At the PBE0 level, hexagonal Laves phase ScOs2 shows a formation energy per atom of -0.4 eV per atom. At the PBE+D3 level, NaSb (P21/c, No. 14) shows an a of 6.598 Å, a lattice parameter b of 6.283 Å, a c-axis length of 12.143 Å and a β of 116.70 deg. In the lab, it shows a = 6.8, b = 6.34, c = 12.48 Å (experimental cell quoted from Crystal Structures 1, on the paper's own axes).